DFT results

Task: estimate the DFT-PBE result for PbMg3S4 [R3m] (2 GPa).
Answer: V/N 24.8 Å³ per atom

Q: What does DFT-PBE give for CrB-type WB (under uniaxial strain of +1.5% in the [001] direction)?
A: The theoretical band gap is 0.00 eV.
In experiments on unstrained WB (β, orthorhombic Bf CrB-type, Cmcm), the band gap is 0 eV (metallic, no gap).

Task: estimate the GW (G0W0 from PBE) result for ferroelectric LiNbO3.
Answer: theoretical band gap 5.01 eV
Experimentally, it has an optical gap of 3.78 eV (single crystal, indirect, non-reduced crystal, optical absorption).

Task: estimate the optB88-vdW result for rutile-type ZrO2 [P42/mnm].
Answer: theoretical band gap 3.56 eV
Experiment gives ZrO2 (P21/c) a band gap of 5.5 eV.

Task: estimate the PET-OMAD-S+D3(BJ) (machine-learned potential) result for Hf3TiS8 [P2/m] ((001) biaxial strain, ε = +1.5%).
Answer: energy difference ΔE with respect to the unstrained lattice 4.229 meV per atom and mean biaxial stress (tension positive) 2.291 GPa

Q: What does DFT (r2SCAN) give for Si2GeSn [P3m1] (under uniaxial strain of +1% in the [0001] direction)?
A: The density of states within about 0.2 eV of the Fermi energy is 0.072 states/eV per atom, the energy difference ΔE with respect to the unstrained lattice is 1.137 meV per atom and the axial stress under uniaxial loading (tensile positive) is 1.519 GPa.

Q: What does PET-OMAD-S (machine-learned potential) give for Bi2VPO8 [I-4]?
A: The V/N is 12.2 Å³ per atom.

Task: estimate the DFT-PBE result for a sheet of VReS4 (+4.5% uniaxial strain along a shortest lattice vector).
Answer: cell parameter a 3.268 Å, lattice constant b 5.371 Å, mean nearest-neighbor separation 2.352 Å, vertical distance between the top and bottom atoms 3.030 Å, distance from sulfur to the closest atom in its first coordination shell 2.342 Å and longest S–X distance (X = first-shell neighbor) 2.405 Å